tetragonal FeIr2Rh (I-4m2, No. 119), external pressure of 2 GPa / HSE06 / total magnetic moment per atom: 0.99 μ_B/atom
orthorhombic Ca2O3V (Immm, No. 71), uniaxial strain ε = -1.6% along [010] / HLE16 / total magnetic moment per atom: 0.00 μ_B/atom
CrFePt2 (I-4m2) / PBEsol / total magnetic moment per atom: 0.12 μ_B/atom
cubic GaMn (P213, No. 198) / AM05 / total magnetic moment per atom: 1.03 μ_B/atom
CuO2F6 (P-1), at 1 GPa / LDA / total magnetic moment per atom: 0.00 μ_B/atom
Ta2NbVS8 (Pmm2) / HSE06+D3(BJ) (remark: doubtful: the cell isn't fully relaxed) / total magnetic moment per atom: 0.31 μ_B/atom
orthorhombic NiPt2Sc (Cmmm, No. 65) / LDA / total magnetic moment per atom: 0.00 μ_B/atom
orthorhombic FeGaInMn (Pmmm, No. 47) / LAK / total magnetic moment per atom: 1.51 μ_B/atom
monoclinic In4Sc4TiZr3 (C2/m, No. 12) / PBEsol / total magnetic moment per atom: 0.17 μ_B/atom
orthorhombic Br5ClK2V2 (Amm2, No. 38), lattice fixed to that of Rb2V2Br5Cl / HISS / total magnetic moment per atom: 0.60 μ_B/atom
Mg2TiAl (F222) / rev-vdW-DF2 (remark: doubtful: it relaxed to a cell whose proportions differ from the given one's by over 8%) / total magnetic moment per atom: 0.03 μ_B/atom
tetragonal AlNi2Pd (P4/mmm, No. 123), -1.5% strain along [001], no Poisson relaxation / HISS (remark: doubtful: it relaxed to a cell whose proportions differ from the given one's by over 8%) / total magnetic moment per atom: 0.23 μ_B/atom
cubic Eu2FeH6 (Fm-3m, No. 225) / PBEsol / total magnetic moment per atom: 1.56 μ_B/atom
tetragonal AgCuMnSe4Sn (I-4, No. 82) / r2SCAN / total magnetic moment per atom: 0.62 μ_B/atom
cubic Co2FeSi (Fm-3m, No. 225), -3.6% strain along [001], no Poisson relaxation / r2SCAN / total magnetic moment per atom: 1.48 μ_B/atom; vs measured: unstrained Co2FeSi (Fm-3m): saturation moment per atom 1.468 μB
cubic BaFeO3 (Pm-3m, No. 221), under biaxial strain of -2.25% in the (001) plane / BEEF-vdW / total magnetic moment per atom: 0.71 μ_B/atom; vs measured: unstrained BaFeO3 (cubic perovskite, Pm-3m): saturation moment per atom 0.7 μB (powder, in a saturating field, magnetisation)